First-principles data

crystal & space group & case & method & remark & result & lab value \\
\hline
CSi7 & Amm2 & P substituting for C, 1 in 4 & PBE & - & average DOS within approximately ±0.4 eV of the Fermi level 0.105 states/eV per atom & - \\
gamma-P3N5(100) & Imm2 & 3.9 Å thick film & PBEsol & - & surface energy per unit area 2.73 J/m² & - \\
B27 FeB & - & - & PBE & doubtful: it includes the strain energy of another functional's geometry & ΔH_f -0.37 eV/atom & formation enthalpy -73 kJ/mol (quoted from thermochemical reference data) \\
TaWMo & P3m1 & (11-20) surface, 11.3 Å film & PBEsol & - & WF 4.73 eV & - \\
delafossite PdCoO2(11-20) & R-3m & 4.3 Å thick film & PBE & - & WF 4.75 eV & PdCoO2 (R-3m): work function 7.8 eV (single crystal, (0001) face, scanning tunnelling microscopy) \\
CuSnO2 & P4mm & sheet, 1 ML & PBE+D3(BJ) & doubtful & average DOS within approximately ±0.2 eV of the Fermi level 0.255 states/eV per atom & - \\
KNa2Cl3(010) & Immm & 14.8 Å thick film & WC & - & valence band maximum below the vacuum level 6.17 eV & - \\
TaNbWVO8 & Pm & - & LDA & - & total magnetic moment per atom 0.12 μ_B/atom & - \\